Simulation summary

ordered Hf₀.₅Zr₀.₅O₂ (space group I4₁/a) | revTPSS | calculated energy band gap 4.40 eV
C₂HfSi (space group P6₃mc) | hybrid DFT (HSE06) | calculated energy band gap 1.78 eV
Ag2Cu3NiSn2 (space group Pm), -3% biaxial strain in the (100) plane | WC | calculated energy band gap 0.00 eV
AlN₆Sc₄Y (space group C2) | HSE03 | calculated energy band gap 1.13 eV
Al₃As₂P (space group I4̄m2) | PW91 | calculated energy band gap 1.50 eV
Li2Sr2Mg2O5 (space group P-3m1) | HSE06@PBE | calculated energy band gap 5.03 eV
SnGe3Si2N8 (space group Pm), +2.4% biaxial strain in the (001) plane | HSE06@PBE | calculated energy band gap 3.43 eV
ordered InSe₀.₅S₀.₅ (space group P3̄m1) | LDA (VWN) | calculated energy band gap 0.33 eV
CoGa₄Th (space group Cmcm), -3% uniaxial deformation along [001] | DFT (PBEsol) | calculated energy band gap 0.00 eV; vs observed: unstrained CoGa4Th (Cmcm): band gap = 0 eV (metallic, no gap)
Cl₃Zr (space group P6₃/mcm), -0.8% (0001) biaxial strain | rev-vdW-DF2 | calculated energy band gap 0.00 eV
InGa2AlO6 (space group R3), +2% uniaxial strain along [0001] | DFT (PBE) | calculated energy band gap 2.36 eV
ordered Ga₀.₆In₀.₄N (space group R3̄m) | HSEsol | calculated energy band gap 1.35 eV; vs observed: Ga0.6In0.4N (alloy, P63mc): band gap = 2.05 eV (film, optical transmission)
ordered Ga₀.₅Al₀.₅Sb (space group Pmc2₁), under +3.6% shear between [100] and [010] | HSE06@PBE | calculated energy band gap 0.84 eV
Ca₂O₄Pb (space group Pbam) | r²SCAN+D3(BJ) | calculated energy band gap 1.94 eV; vs observed: band gap = 2.94 eV (orthorhombic, powder)
L10 AgAu (space group P4/mmm), under uniaxial strain of +3% in the [100] direction, other dimensions fixed | PBE+D3(BJ) | calculated energy band gap 0.00 eV
AlBNSb (space group Cm), -0.75% uniaxial strain along [010] | vdW-DF-cx | calculated energy band gap 0.00 eV